Calculated properties

InNaAg2I4 (space group P2/m) by LDA -> mean electron effective mass 0.29 m_e
LuAs2O4Cl (space group P4/mmm), with the lattice vectors of LuSb2O4Cl by HSE06 -> calculated smallest direct gap 1.630 eV
Ta2Pt2In (space group I4/mmm) by r2SCAN -> calculated band gap 0.0 eV
AgV (space group Pmma) by PBEsol -> volume 15 Å³/atom
Sb3AlN3P (space group P3m1) by r2SCAN+SOC -> density of states within about 0.2 eV of the Fermi level 0.127 states/eV per atom
AlIn4P3N2 (space group Cm) by PBEsol -> shear modulus (Hill average) 39.85 GPa, Young's modulus (Hill average) 104.3 GPa, highest zone-centre vibration of the computed cell 662.6 cm⁻¹, energy of mixing from In4AlP5 and In4AlN5 in the Imm2 structure 102.2 meV/atom, Poisson's ratio (Hill average) 0.308, Vickers hardness (empirical estimate) 6.017 GPa
Ga2Nb3 (space group P4/mbm) by r2SCAN (remark: without LO-TO splitting) -> highest zone-center phonon frequency 317 cm-1
Pd2Ni3Co (space group P3m1) by HSE06 -> net magnetic moment 0.9 μB/atom
Hf2TiCN (space group R3m) by HISS -> density of states within about 0.2 eV of the Fermi level 0.357 states/eV per atom
In2Pt4CdMgBa2 (space group C222) by LDA -> volume 22 Å³/atom
LuCuO2 (space group R-3m) by BLYP (remark: doubtful) -> hole mass (harmonic mean over directions) 1.249 m_e
bcc tantalum by PBEsol -> electron-phonon coupling constant λ 0.946, electrons' mean free path at 300 K 3.669 nm; vs lab value: electron–phonon coupling constant = 0.78 (inversion of superconducting tunnelling spectra)